First-principles data

formula & space group & system & method & remark & result & experimental value \\
\hline
zinc-blende MgSe & F-43m & Cd incorporated on the Mg sublattice, substitution level 1/27 & HSE & - & computed largest gap near EF 3.475 eV; computed electronic gap between occupied and empty levels 3.475 eV & undoped MgSe (zinc blende, F-43m): band gap 4.05 eV (300 K) \\
As3 Cd2 Cs1 Mg2 & Pmmm & neutral As monovacancy (4-fold site), 32-atom supercell & HSE & - & computed largest gap near EF 0.987 eV; computed electronic gap between occupied and empty levels 0.000 eV & - \\
Mo2 Se5 Te1 V1 & - & W incorporated on the Mo sublattice (next to 4 Se and 2 Te) in a sheet, substitution level 1/6 & HSE & - & computed largest gap near EF 0.709 eV; computed electronic gap between occupied and empty levels 0.709 eV; net μ_spin per cell 3 μB; largest local magnetic moment (spin contribution) 1.314 μB & - \\
ordered Hg0.5Zn0.5S0.5Te0.5 & P3m1 & neutral Te monovacancy (site 3 of 3), 36-atom supercell & HSE & - & computed largest gap near EF 1.247 eV; computed electronic gap between occupied and empty levels 1.247 eV & - \\
ordered Ba0.25Sr0.5Ca0.25Se & P2/m & neutral Ca on the Ba site, 32-atom supercell & r²SCAN50 & - & computed largest gap near EF 5.409 eV; computed electronic gap between occupied and empty levels 5.409 eV & - \\
SnSiO3 & R-3 & - & r²SCAN+rVV10 & - & computed largest gap near EF 2.452 eV; computed electronic gap between occupied and empty levels 2.452 eV & - \\
monoclinic Ag2CO3 & - & Si incorporated on the C sublattice, substitution level 1/6 & SCAN+rVV10 & - & computed largest gap near EF 0.565 eV; computed electronic gap between occupied and empty levels 0.565 eV & Ag2CO3 (P21/m): optical gap 2.36 eV (from a Tauc plot for an indirect gap, at an unstated temperature, by diffuse reflectance, on a powder) \\
Hg1 Mg2 S3 & Fdd2 & Cd incorporated on the Hg sublattice, with 25% cadmium & B1WC & - & computed largest gap near EF 2.842 eV; computed electronic gap between occupied and empty levels 2.842 eV & - \\
ordered Cd0.875Hg0.125S0.875Se0.125 & R3m & neutral S self-interstitial, 48-atom supercell & LC-ωPBE & - & computed largest gap near EF 5.927 eV; computed electronic gap between occupied and empty levels 5.927 eV & - \\
Al6 C3 N2 & R-3m & - & r²SCAN0 & doubtful & computed largest gap near EF 1.309 eV & - \\
La2 Nb1 O5 & I4/m & S incorporated on the O sublattice (next to 4 La), substitution level 1/20 & HLE17 & - & computed largest gap near EF 1.285 eV; computed electronic gap between occupied and empty levels 1.285 eV & - \\
calcite-type FeBO3 & - & Sn incorporated on the Fe sublattice, substitution level 1/8 & r²SCAN & doubtful & computed largest gap near EF 1.446 eV & - \\